- LaRhNiZn (R3m): r²SCAN computed band gap 0.0 eV
- ordered KTa0.5Nb2.5O8 (P1): r²SCAN computed band gap 3.3 eV
- LiZn2GaS4 (I-42m): GGA-PBEsol computed band gap 2.5 eV
- Zr2Tl (I4/mmm): LDA computed band gap 0.0 eV
- LiNbIrTl (F-43m): TASK computed band gap 1.1 eV
- Mg2AuGaSe4 (I-42m), external pressure of 6 GPa: AM05 computed band gap 1.3 eV
- FePt3B2 (Fmm2), using the FeNi3B2 cell parameters: HISS computed band gap 0.0 eV
- SrCoRuGe2 (I-4m2): HSE computed band gap 0.0 eV
- LaHfNi2Ge2 (P-3m1): HSE computed band gap 0.0 eV
- ordered SrSe0.25Te0.75 (Cmmm): TPSSh computed band gap 2.4 eV
- Ba3Lu2O7 (I4/mmm), at 3 GPa: GGA-PBEsol computed band gap 0.0 eV
- WSi (P213): MS1 computed band gap 0.0 eV
- VTe2 (P63mc): rMS-RPBEl computed band gap 0.0 eV
- TaNO (C2/m), (100)-plane biaxial strain: +2.4%, cell clamped out of plane: mTASK computed band gap 2.8 eV; vs observed: unstrained TaNO (C2/m): optical gap 2.15 eV (roughly, at an unstated temperature)
- PtAg (P-6m2): HSE computed band gap 0.0 eV
- CsBiS2 (R3m): WC computed band gap 1.1 eV; vs observed: CsBiS2 (β, CsSbS2 type, P21/c): band gap 1.43 eV